Simulation summary

Task: estimate the optB88-vdW result for Na2Pd3O4 in Immm (uniaxial strain ∥ [001]: +2%).
Answer: calculated band-gap energy 0.29 eV

Q: What does BEEF-vdW give for Ti3Au in P4/mmm (under biaxial strain of +1% in the (001) plane)?
A: The electronic density of states near the Fermi level (within about 0.2 eV) is 1.011 states/eV per atom, the average electron speed at the Fermi level is 2.132 10⁵ m/s, the strain energy Es is 0.207 meV per atom and the mean in-plane stress (negative in compression) is 0.474 GPa.

Q: What does AM05 give for TiPtCuAl in F-43m (remark: without LO-TO splitting)?
A: The highest Γ-point phonon frequency is 291 cm-1.

Q: What does r2SCAN+D3(BJ) give for Al2N in R-3m?
A: The electronic density of states near the Fermi level (within about 0.2 eV) is 0.160 states/eV per atom.

Task: estimate the PBEsol result for zinc-blende magnesium selenide in F-43m.
Answer: average lattice thermal conductivity at 300 K 17.85 W/(m K) and κl,avg (300 K, no isotope scattering) 19.10 W/(m K)

Task: estimate the r2SCAN result for CdAlInSeTe3 in P1.
Answer: mean atomic volume 32.8 A^3/atom

Q: What does HSE06 give for TaNbAl6 in P4/mmm?
A: The mean atomic volume is 16.8 A^3/atom.

Task: estimate the rVV10 result for C4F12P2 in P-1 (pressure: 1 GPa) (remark: without LO-TO splitting).
Answer: highest Γ-point phonon frequency 1121 cm-1

Q: What does LDA give for Pt5Tl in Cmmm?
A: The mean atomic volume is 15.7 A^3/atom.

Q: What does PBEsol give for Ba2SeH2 in I4/mmm (under biaxial strain of -0.5% in the (100) plane)?
A: The mean atomic volume is 23.0 A^3/atom.

Q: What does r2SCAN give for WNi2Cu in P4/mmm?
A: The resistivity–mean free path product in the basal plane is 8.507 10⁻¹⁶ Ω m² and the product of resistivity and electron mean free path along the c direction is 10.25 10⁻¹⁶ Ω m².

Task: estimate the rev-vdW-DF2 result for RbAlPH in P63mc (under biaxial strain of +3% in the (0001) plane).
Answer: mean atomic volume 22.7 A^3/atom

Q: What does r2SCAN+D3(BJ) give for HfRuI6 in P-31m (under biaxial strain of +0.75% in the (0001) plane)?
A: The calculated lowest direct band-gap energy E_dir is 1.472 eV.

Task: estimate the PET-OMat-S (machine-learned potential) result for AlB2PAs2 in Imm2.
Answer: θD from the mean sound velocity 585.2 K

Q: What does SevenNet-l3i5 (machine-learned potential) give for ZnAlAsO in Pca21?
A: The enthalpy of formation is -0.90 eV/atom.

Task: estimate the r2SCAN result for GaAlN2 in P4/nmm (at 5 GPa).
Answer: relative volume variation -1.830 %

Task: estimate the LDA result for Ta2W3Ru2 in R-3m.
Answer: electronic density of states near the Fermi level (within about 0.2 eV) 0.828 states/eV per atom

Q: What does r2SCAN+SOC give for PtPd2In3 in P4/mmm?
A: The electronic density of states near the Fermi level (within about 0.2 eV) is 0.337 states/eV per atom.

Q: What does PBE0 give for Cd2Zn3S4Se in I-4m2?
A: The mean atomic volume is 22.6 A^3/atom.

Q: What does HSE06 give for MnGaO3 in P63/mmc (in the NiGaO3 lattice)?
A: The magnetization M is 0.80 μB per atom.

Q: What does PBEsol give for HfSnS2Se2 in Imm2?
A: The bulk modulus is 36 GPa.

Task: estimate the GLLB-SC result for HfSnSSe3 in P3m1.
Answer: directionally averaged hole effective mass (harmonic mean) 0.318 m_0

Q: What does optB88-vdW give for L11 PtCu in R-3m?
A: The electronic density of states near the Fermi level (within about 0.2 eV) is 0.430 states/eV per atom, the average electron speed at the Fermi level is 7.382 10⁵ m/s, the directionally averaged bare plasma frequency is 6.841 eV, the in-plane Drude plasma frequency is 7.643 eV, the intraband plasma energy for polarisation parallel to the c axis is 4.856 eV and the mean ρ0 × λ over crystal directions is 8.466 10⁻¹⁶ Ω m².

Task: estimate the r2SCAN result for CaRhZn in Imma.
Answer: electron-phonon interaction constant lambda 0.325 and electron MFP at 300 K 6.972 nm

Q: What does PET-MAD-S 1.6 (machine-learned potential) give for K4SSe in P4/mmm?
A: The enthalpy of formation is -1.31 eV/atom.

Q: What does r2SCAN give for Li2MgPbSe3S in P1 (remark: without LO-TO splitting)?
A: The highest Γ-point phonon frequency is 367 cm-1.

Q: What does HSE06 give for Mg3Hf2TiZr3Pd3 in Cmm2?
A: The calculated band-gap energy is 0.00 eV.

Q: What does PBEsol give for YSc2In3S6 in C2/m?
A: The enthalpy of formation is -1.38 eV/atom.

Q: What does PET-OMat-S (machine-learned potential) give for KNa2N9 in C2/m?
A: The bulk modulus is 22 GPa.

Task: estimate the B3LYP result for CsAgMgTe2 in I-4m2 (uniaxial strain ∥ [100]: +1.5%).
Answer: calculated lowest direct band-gap energy E_dir 2.870 eV

Task: estimate the PBEsol result for ZrPd3 in Pm-3m.
Answer: mean atomic volume 15.6 A^3/atom
Experiment gives ZrPd3 (P63/mmc) a volume of 15.74 Å³/atom (diffraction).

Q: What does r2SCAN give for KBaHgBi in F-43m?
A: The enthalpy of formation is -0.77 eV/atom.